Simulation summary

TaTiC in P3m1
functional: PET-OMat-S (machine-learned potential)
GH: 83.44 GPa
E_VRH: 217.4 GPa
C11: 375.2 GPa
C12: 91.96 GPa
C13: 89.37 GPa
C33: 363.8 GPa

SnSi2Ge3 in P3m1
functional: GFN1-xTB (tight binding)
GH: 31.59 GPa
E_VRH: 82.26 GPa
C11: 114.8 GPa
C12: 47.30 GPa
C13: 42.38 GPa
C33: 130.6 GPa

WMoN2 in P-3m1
functional: PET-OMAD-S (machine-learned potential)
GH: 207.7 GPa
E_VRH: 522.2 GPa
C11: 546.9 GPa
C12: 250.6 GPa
C13: 241.7 GPa
C33: 682.8 GPa

AlScTa2O8 in P2
functional: SevenNet-l3i5+D3(BJ) (machine-learned potential)
GH: 78.05 GPa
E_VRH: 206.7 GPa
isotropic Poisson ratio (VRH): 0.324
polycrystalline longitudinal elastic wave velocity vl: 6.504 km/s
polycrystalline transverse sound velocity: 3.318 km/s
θD^el: 498.2 K

Hg6SSe5 in P3m1
functional: r2SCAN
remark: doubtful
GH: 12.98 GPa
E_VRH: 35.88 GPa
C11: 68.75 GPa
C12: 45.67 GPa
C13: 36.68 GPa
C33: 81.87 GPa

antifluorite Mg2Ge in Fm-3m
functional: r2SCAN
GH: 49.58 GPa
E_VRH: 114.7 GPa
C11: 124.2 GPa
C12: 21.48 GPa
C44: 48.44 GPa
observed: shear modulus 46.9 GPa (single crystal, isotropic average of measured single-crystal elastic constants), C11 117.9 GPa, C12 23 GPa (sound velocities), C44 46.5 GPa (sound velocities)

gallium antimonide in F-43m, at the lattice parameters of InSb
functional: r2SCAN
GH: 23.27 GPa
E_VRH: 47.42 GPa
C11: 41.47 GPa
C12: 3.90 GPa
C44: 26.85 GPa
isotropic Poisson ratio (VRH): 0.019
observed: unstrained GaSb (sphalerite, F-43m): Young's modulus 76 GPa, Poisson's ratio 0.3; unstrained GaSb (zincblende, F-43m): shear modulus 35.4 GPa (isotropic polycrystal average)

CdZnSe2 in P-4m2
functional: MACE-MPA-0 (machine-learned potential)
GH: 17.82 GPa
E_VRH: 47.48 GPa
C11: 76.95 GPa
C12: 21.73 GPa
C13: 40.99 GPa
C33: 63.96 GPa

W2NbSi6 in C2/m
functional: PET-OMat-S (machine-learned potential)
GH: 150.2 GPa
E_VRH: 359.7 GPa

AuFeTe2 in P-3m1
functional: PET-OMat-S (machine-learned potential)
GH: 15.04 GPa
E_VRH: 41.75 GPa
C11: 96.55 GPa
C12: 45.96 GPa
C13: 40.77 GPa
C33: 110.8 GPa

Ga3P2As in I-4m2
functional: GFN1-xTB (tight binding)
GH: 34.25 GPa
E_VRH: 87.45 GPa
C11: 116.5 GPa
C12: 30.50 GPa
C13: 48.77 GPa
C33: 98.29 GPa

Cu7Ga in P2/m
functional: PET-OMAD-S (machine-learned potential)
GH: 43.85 GPa
E_VRH: 119.1 GPa

Hf3Ta2Al3 in P63/mcm
functional: MACE-MPA-0 (machine-learned potential)
GH: 57.22 GPa
E_VRH: 150.9 GPa
C11: 212.8 GPa
C12: 122.7 GPa
C13: 83.17 GPa
C33: 241.8 GPa

ZrSiC2 in P63mc
functional: SevenNet-0 (machine-learned potential)
GH: 61.59 GPa
E_VRH: 166.1 GPa
C11: 287.9 GPa
C12: 141.6 GPa
C13: 119.0 GPa
C33: 313.2 GPa

CuPt-ordered Ga2PAs in R3m
functional: GFN1-xTB (tight binding)
GH: 34.34 GPa
E_VRH: 87.18 GPa
C11: 115.0 GPa
C12: 41.29 GPa
C13: 33.23 GPa
C33: 121.2 GPa

diamond cubic silicon in Fd-3m
functional: MACE-MPA-0 (machine-learned potential)
GH: 49.17 GPa
E_VRH: 124.0 GPa
C11: 127.3 GPa
C12: 65.86 GPa
C44: 67.38 GPa
isotropic Poisson ratio (VRH): 0.261
observed: shear modulus 65.97 GPa (298 K), Young's modulus 169 GPa (diamond, 298 K, in the (111) plane), C11 165.8 GPa (diamond cubic, single crystal, 298 K, p-type, 410 ohm cm), C12 63.9 GPa (diamond, single crystal, pure), C44 79.6 GPa (single crystal, 298 K, adiabatic), Poisson's ratio 0.23 (substrate)